At the r2SCAN meta-GGA level, NaCsSeF6 in #149 (remark: without LO-TO splitting) shows a maximum zone-center phonon frequency (no LO-TO splitting) of 525 cm^-1.

According to r2SCAN+D3(BJ)-ATM, Na2MgSnSe4 (sodium magnesium tin selenide) in #82 has an enthalpy of formation of -1.1 eV atom⁻¹.

At the r2SCAN meta-GGA level, AgRb2TeH in #123 shows a mass per unit volume of 4.498 g/cm^3, a mean nearest-neighbor separation of 2.753 Å and an Ag–neighbour distance averaged over the 2 closest atoms of 1.890 Å.

According to r2SCAN meta-GGA, Hf2ZrTi3N6 in C2/m (-0.8% uniaxial strain along [100]) (remark: without LO-TO splitting) has a maximum zone-center phonon frequency (no LO-TO splitting) of 552 cm^-1.

According to PET-MAD-S 1.6+D3(BJ) (machine-learned potential), ordered LiMg0.5Cd0.5Sb in #115 has a mean atomic volume of 24 A^3/atom.

According to HSE03, Ge3Te4 in #166 has a calculated band gap of 0.0 eV.

At the r2SCAN meta-GGA level, Mg4PbTeS2Se2 in #8 shows a mean atomic volume of 23 A^3/atom.

According to HSE06 hybrid DFT, IrSi2 (iridium silicide) in #64 has an average DOS within approximately ±0.4 eV of the Fermi level of 0.173 states/eV per atom.

At the DD-r2SCANH level, ordered Ga0.5Al0.5BN2 in #160 (10 GPa) shows a calculated band gap of 4.6 eV.

According to r2SCAN+D3(BJ), Ca2GeO4 in Fddd has an enthalpy of formation of -2.8 eV atom⁻¹.

At the DFT (PBEsol) level, intermetallic Zr3NiIn2 in #164 shows an enthalpy of formation of -0.2 eV atom⁻¹.

According to DFT (PBEsol), chalcopyrite MgSiAs2 in I-42d has a calculated band gap of 1.1 eV. Measurements on MgSiAs2 (I-42d) find a band gap of 1.83 eV.